{"compound": "BiSbS2F2", "space_group": "#31", "method": "r2SCAN+D3(BJ)", "cell volume per atom [A^3/atom]": 18.7}
{"compound": "ZrBr4", "space_group": "P2/c", "method": "HSE06+D3", "cell volume per atom [A^3/atom]": 34.9}
{"compound": "LaZn2Sb", "space_group": "P4/mmm", "method": "MACE-MPA-0 (machine-learned potential)", "cell volume per atom [A^3/atom]": 24.1}
{"compound": "Ga2AlBP4", "space_group": "#121", "method": "r2SCAN-L", "cell volume per atom [A^3/atom]": 17.8}
{"compound": "L12 Ni3Sn", "space_group": "#221", "expt.": "volume = 13.03 Å³/atom (diffraction)", "method": "GGA-PBEsol", "cell volume per atom [A^3/atom]": 12.4}
{"compound": "Ta2Nb2Au", "space_group": "#12", "method": "HSE", "cell volume per atom [A^3/atom]": 17.8}
{"compound": "In2NbVO8", "space_group": "#3", "method": "r²SCAN", "cell volume per atom [A^3/atom]": 11.6}
{"compound": "Zr2Ta3Al", "space_group": "#65", "method": "r²SCAN", "cell volume per atom [A^3/atom]": 19.1}
{"compound": "LaYAuZn", "space_group": "F-43m", "method": "HSE", "cell volume per atom [A^3/atom]": 25.2}
{"compound": "Zr2TiS3H3Br3", "space_group": "Cm", "method": "LDA", "cell volume per atom [A^3/atom]": 16.1}
{"compound": "PdAuSn4", "space_group": "#123", "method": "HSE", "cell volume per atom [A^3/atom]": 23.9}
{"compound": "Cu2GeSe3", "space_group": "#9", "expt.": "volume = 21.48 Å³/atom (293 K, diffraction)", "method": "GGA-PBEsol", "cell volume per atom [A^3/atom]": 21.1}
{"compound": "Ba4As2ClBr", "space_group": "P2/m", "method": "SevenNet-l3i5 (machine-learned potential)", "cell volume per atom [A^3/atom]": 37.9}
{"compound": "PtAg3", "space_group": "#221", "system": "8 GPa", "method": "SevenNet-l3i5 (machine-learned potential)", "cell volume per atom [A^3/atom]": 16.3}
{"compound": "SrHg", "space_group": "#221", "expt.": "volume = 30.93 Å³/atom (diffraction)", "method": "PET-OMat-S (machine-learned potential)", "cell volume per atom [A^3/atom]": 32.3}
{"compound": "B20 RuGe", "space_group": "P213", "system": "-1% uniaxial strain along [001]", "method": "PET-OMat-S (machine-learned potential)", "cell volume per atom [A^3/atom]": 14.6}